At the PET-OMAD-S (machine-learned potential) level, MoZrW2C4 in P2/m shows a formation energy of -0.17 eV per atom.
According to DFT-PBEsol, PtRh2Y3 in P4/mmm has a bulk modulus of 122 GPa.
At the vdW-DF-C09 level, Ga3La2Pd in Fmmm (constrained to the Sr2PdGa3 lattice) shows a computed band gap of 0.00 eV.
According to DFT-r2SCAN, AlAsBaO8P in P3m1 (strained +5.4% in shear between [1-100] and [0001]) has a mean distance to the nearest neighbour of 1.723 Å, a shortest distance from As to its first shell of neighbours of 1.660 Å and a longest distance from As to its first shell of neighbours of 1.676 Å.
At the DSH level, GaHNaP in P63mc shows a computed band gap of 3.13 eV.
According to vdW-DF2, CaZnO2 in Pmmn (-2.4% biaxial strain in the (001) plane) has a mean electron effective mass of 0.34 electron masses.
At the DFT (LDA) level, AlMo2Ti3 in P4/mmm (at p = 12 GPa) shows a computed band gap of 0.00 eV.
According to PET-OMat-S (machine-learned potential), Bi4S4Si in Cc has a formation energy of -0.20 eV per atom.
According to DFT (LDA), HgLi2S3SeSi in Cm (remark: doubtful) has a hole mass (harmonic mean over directions) of 1.375 m_e.
According to DFT-HSE06, Co3CuTaV in R3m has a computed band gap of 0.00 eV.
According to rVV10, Cl6GeMn2 in C2/m (↑↑↓↓ spin order) has a largest spin moment on one atom of 4.340 μB and an energy relative to the parallel start of -15.29 meV per Mn atom.
At the DFT-PBEsol level, RuAuF6 in R-3m (remark: doubtful) shows a hole mass (harmonic mean over directions) of 3.123 m_e.
When ErRbS2 (R-3m) is measured, a = 4.026, c = 22.802 Å. At the DFT-PBEsol level, ErRbS2 in R-3m shows a lattice constant a of 4.006 Å, a lattice constant c of 22.55 Å, a density of 5.035 g/cm³, a mean distance to the nearest neighbour of 2.861 Å, a shortest distance from Er to its first shell of neighbours of 2.721 Å and a longest distance from Er to its first shell of neighbours of 2.721 Å.
At the rVV10 level, MoNbSe4 in Pm shows a density of states within about 0.2 eV of the Fermi level of 0.625 states/eV per atom, a shear modulus (Hill average) of 27.95 GPa, a Young's modulus (Hill average) of 70.53 GPa and a Poisson's ratio (Hill average) of 0.262.
At the DFT-r2SCAN level, Fe2Co in Cmcm shows a net magnetic moment of 2.42 μB per atom.
At the MACE-MPA-0 (machine-learned potential) level, Li7Nb12S24 in P-1 (remark: without LO-TO splitting) shows a highest zone-center phonon frequency of 377 cm⁻¹.
At the PET-OMAD-S (machine-learned potential) level, ilmenite-type GeMgO3 in R-3 ([0001] axis strained uniaxially by +1%) shows an energy relative to the unstrained cell of 0.747 meV/atom and a uniaxial stress, positive in tension of 2.453 GPa.
At the QSGW level, O4SiSn in F-43m shows a computed smallest direct gap of 8.217 eV.
At the OFR2 level, Ba2MoO6V in Fm-3m (at p = 10 GPa) shows a computed band gap of 0.00 eV.
At the MS0 level, CoNRhSr2 in P4/mmm (remark: doubtful: the cell isn't fully relaxed) shows a volume of 22.0 Å³ per atom.
At the r²SCAN+D3(BJ) level, C4Cl4S3 in P-1 (at p = 2 GPa) shows a mean electron effective mass of 1.60 electron masses.
According to PET-OMat-S (machine-learned potential), Al7Nb2RuTi2 in Imm2 has a lowest optical phonon at the zone centre (negative if imaginary) of 90.10 cm⁻¹.
At the DFT-r2SCAN level, MgPd2Pt in P4/mmm shows a bulk modulus of 162 GPa.
At the LDA+SOC level, FeIY in P-3m1 shows a net magnetic moment of 0.32 μB per atom.